We ran PET-MAD-S 1.6+D3(BJ) (machine-learned potential) on XeC2O4F2 (space group C2/m, monoclinic) (external pressure of 1.5 GPa) and found that its average volume per atom is 15 Å^3/atom.
When MnGe3S2Te2 (space group R-3m, rhombohedral) is calculated with r²SCAN, the net magnetic moment μ is 0.6 μB per atom.
We ran HSE06+D3 on CO2 (space group Pnma, orthorhombic) (external pressure of 3 GPa) and found that its volume change is -19.45 %.
We ran HSE06+D3 on C8O4Se2 (space group Pnnm, orthorhombic) (external pressure of 0.5 GPa) and found that its average volume per atom is 15 Å^3/atom. Measurements on C8O4Se2 (Pnnm) at ambient pressure find a volume of 15.39 Å³/atom (diffraction).
When Fe2CdSi (space group P4/mmm, tetragonal) is calculated with r²SCAN (remark: doubtful: it relaxed to a cell whose proportions differ from the given one's by over 8%), the lowest ω_opt(Γ) (< 0 if imaginary) is 105.5 1/cm.
We ran optB88-vdW on TiMo3 (space group R-3m, rhombohedral) (ε_biax = +1.5% in the (11-20) plane) and found that its computed VBM–CBM gap is 0.0 eV.
We ran TM on ordered Sn0.875Si0.125 (space group P-4m2, tetragonal) and found that its ΔEf is 0.1 eV/atom.
We ran GGA-PBEsol on Ga2TeS (space group P4/mmm) and found that its density of states within about 0.2 eV of the Fermi energy is 0.338 states/eV per atom and its mean Fermi velocity ⟨vF⟩ is 8.833 10⁵ m/s.